HSE06 hybrid DFT run on orthorhombic TiPSe [Immm], same cell size and shape as ZrPSe finished: mean density of states in a window of roughly ±0.2 eV centred on E_F = 0.180 states/eV per atom
HSE06 hybrid DFT run on half-Heusler SnPdHf finished: volume = 20.9 Å³/atom; vs experimental value: volume = 20.83 Å³/atom (diffraction)
DFT (PBEsol) run on orthorhombic Sn₃PbSe₃S [Amm2] finished: volume = 26.1 Å³/atom
r2SCAN+D3(BJ) run on In3Te4 [R-3m], -0.75% uniaxial strain along [1-100] finished: volume = 30.9 Å³/atom
vdW-DF3-opt2 run on Au5Si [P-62m] (remark: doubtful: it includes the strain energy of another functional's geometry) finished: formation energy from the elements = 0.08 eV/atom
BEEF-vdW run on tetragonal CoRuSc₂ [P4/mmm] finished: volume = 16.0 Å³/atom
DFT (PBEsol) run on orthorhombic Ba₄SSe₃ [Cmmm], -2.4% isotropic strain within the (100) plane finished: theoretical smallest direct gap = 1.748 eV
vdW-DF-cx run on In4AlP3Sb2 [Imm2], at 4 GPa finished: theoretical smallest direct gap = 0.361 eV
DFT (PBEsol) run on orthorhombic Al₃BP₃As [Pmm2], -0.75% isotropic strain within the (001) plane (remark: doubtful) finished: mean clamped-ion dielectric constant = 9.817, static refractive index n(0) averaged over directions = 3.133
DFT-LDA run on monoclinic ZnHgMg₂Te₃Se [Pm] (remark: doubtful) finished: total (electronic + ionic) dielectric constant = 11.4
DFT (PBEsol) run on monoclinic WNbGe₂Si₂ [C2/m] finished: volume = 14.6 Å³/atom
PET-OMat-S (machine-learned potential) run on tetragonal Ga₂BaGe₂ [I4/mmm] (remark: without LO-TO splitting) finished: highest-frequency Γ mode without LO–TO splitting = 168 cm^-1
DFT (PBEsol) run on AuPd2Sn2Sb [R-3m] finished: compression modulus = 93 GPa
DFT-LDA run on CsNaCdSe2 [I-4m2] finished: CBM effective mass = 0.17 m_e
r2SCAN+rVV10 run on orthorhombic ZrMg₃ [Cmmm] (remark: doubtful: it includes the strain energy of another functional's geometry) finished: formation energy from the elements = 0.07 eV/atom
DFT (PBEsol) run on tetragonal In₄GaP₂As₃ [I4̄m2] finished: volume = 25.9 Å³/atom